DFT results

r2SCAN gives Ca3Sr3As4P2 (space group P-62m) an average volume per atom of 27.8 Å^3/atom.

HSE06 predicts that Ba2GeS4 (space group P21/m) has an average volume per atom of 28.2 Å^3/atom. Experimentally, Ba2GeS4 (Pnma) has a volume of 26.92 Å³/atom (diffraction).

LDA gives W3Si2 (space group P4/mbm, tetragonal) an average volume per atom of 14.0 Å^3/atom.

PBEsol gives Ga3AlN3As (space group P3m1, trigonal) an average volume per atom of 13.5 Å^3/atom.

r2SCAN predicts that β-BeO (uniaxially strained by +3% along [100]) has an average volume per atom of 7.2 Å^3/atom. Experimentally, unstrained BeO (P42/mnm) has a volume of 6.97 Å³/atom (diffraction).

LDA gives MgScIrRh (space group F-43m, cubic) an average volume per atom of 14.9 Å^3/atom.

HSE06 gives MgZrTiO5 (space group Cmc21, orthorhombic) an average volume per atom of 12.3 Å^3/atom.

PBEsol predicts that AgAlTe2 (space group P3m1, trigonal) has an average volume per atom of 26.1 Å^3/atom. Experiment gives AgAlTe2 (I-42d) a volume of 29.31 Å³/atom (diffraction).

PBEsol gives LaCuZnAl2 (space group I-4m2) an average volume per atom of 19.0 Å^3/atom.

r2SCAN predicts that BaSrMgTeO6 (space group Cm, monoclinic) (remark: doubtful) has an average volume per atom of 13.0 Å^3/atom.

PBEsol predicts that TiGeO4 (space group Cmmm, orthorhombic) (uniaxially strained by +0.75% along [001]) has an average volume per atom of 10.0 Å^3/atom.

SevenNet-0 (machine-learned potential) predicts that InAl2NAs2 (space group I-4m2, tetragonal) (ε_biax = +1% in the (001) plane) has an average volume per atom of 19.4 Å^3/atom.